GGA-PBEsol run on Ga2Al2GeO8 (#12) finished: bulk modulus B_0 = 174 GPa
PET-OMat-S (machine-learned potential) run on PbSi5C6 (P3m1) finished: bulk modulus B_0 = 173 GPa
MACE-MPA-0 (machine-learned potential) run on Na2HgSiO4 (#20) finished: bulk modulus B_0 = 63 GPa
r²SCAN run on KPb2PCl2 (#187) finished: bulk modulus B_0 = 35 GPa
LDA run on CdI2 (#137), on the lattice of HgI2 finished: bulk modulus B_0 = 18 GPa [measured: unstrained CdI2 (CdI2 type, P-3m1): bulk modulus = 18.04 GPa (298 K, isothermal, Hill average from single-crystal constants, Brillouin scattering)]
PET-OMat-S (machine-learned potential) run on ordered MnS0.5Te0.5 (#156) (remark: not the ground state) finished: bulk modulus B_0 = 33 GPa
GFN1-xTB (tight binding) run on zinc-blende AlP (F-43m) finished: bulk modulus B_0 = 69 GPa [measured: bulk modulus = 95 GPa]
GGA-PBE run on B3 MgSe finished: bulk modulus B_0 = 45 GPa [measured: MgSe (Fm-3m): bulk modulus = 62.8 GPa (powder, energy-dispersive X-ray diffraction under pressure)]
PET-MAD-S 1.6 (machine-learned potential) run on Ta3VS10 (#81) finished: bulk modulus B_0 = 31 GPa
SevenNet-0 (machine-learned potential) run on Ag3Cu3Sn2 (Pm) finished: bulk modulus B_0 = 91 GPa
PET-MAD-S 1.6+D3(BJ) (machine-learned potential) run on Sr2InSbN4 (#12) finished: bulk modulus B_0 = 138 GPa
GGA-PBEsol run on zinc-blende SiGe (F-43m) finished: bulk modulus B_0 = 82 GPa